| Crystal | Space group | System | lab value | Theory | Remark | Result |
|---|---|---|---|---|---|---|
| calcite-type gallium borate | - | - | a = 4.571, c = 14.192 Å (single crystal, 293 K, single-crystal X-ray diffraction) | DFT-PBE | - | cell parameter a 4.628 Å; unit-cell parameter c 14.43 Å |
| monoclinic TaNb5As3P3 | C2, No. 5 | S-on-P substitution (S_P) (next to 6 Nb), 1 in 9 | - | DFT-PBE | doubtful: it includes the strain energy of another functional's geometry | ΔE_sub -0.14 eV |
| GaScAl2O6 | R3 | - | - | DFT (LDA) | - | calculated largest spacing between adjacent energy levels near the Fermi level 4.383 eV; calculated energy gap between occupied and unoccupied states 4.383 eV |
| rhombohedral GeSb2Se4 | R3m, No. 160 | - | - | rev-vdW-DF2 | - | calculated energy band gap 0.25 eV |
| rhombohedral LiBiHfTiO6 | R3, No. 146 | - | - | DFT-PBEsol | - | mean atomic volume 12.1 Å3/atom |
| BN | - | (110) film, about 8 Å thick, with Al for the outermost B | - | DFT-PBEsol | - | ionization potential (IP) 2.80 eV |
| 4H-germanium | - | In on a lattice site (In_Ge) (site 2 of 2), 3.12% In | - | DFT-PBE | - | cell parameter a 4.085 Å; unit-cell parameter c 13.45 Å; mean distance between the dopant and its 4 nearest neighbours 2.601 Å; atomic volume change ΔΩ/Ω_0 1.411 % |
| alpha-iron | - | (110) slab, 5.9 Å film | - | DFT-PBEsol | - | near-Fermi-level density of states (DOS, window half-width ≈ 0.2 eV) 1.144 states/eV per atom; largest local spin magnetic moment μ_spin 2.535 μB |
| α-cristobalite SiO2 | P41212 | (001) surface, 5.3 Å film | SiO2 (amorphous): ionisation energy = 9.4 eV | DFT (r2SCAN) | - | ionization potential (IP) 8.23 eV |
| trigonal In3GaTe2Se2 | P3m1, No. 156 | Ge-on-In substitution (Ge_In) (next to 1 In and 3 Se), 1 in 12 | - | PBE+D3(BJ) | doubtful: the moment doesn't fit the electron count, so bands are partly filled on this k-mesh | calculated energy gap between occupied and unoccupied states 0.000 eV; calculated largest spacing between adjacent energy levels near the Fermi level 0.265 eV |
| NiAgAl2 | R-3m | (11-20) surface, 7.0 Å film | - | EAM (force field) | - | surface energy per unit area 1.22 J/m^2 |
| Li2BiNbO6 | R-3 | (11-20) surface, 10.5 Å film | - | BLYP | - | ionization potential (IP) 6.91 eV |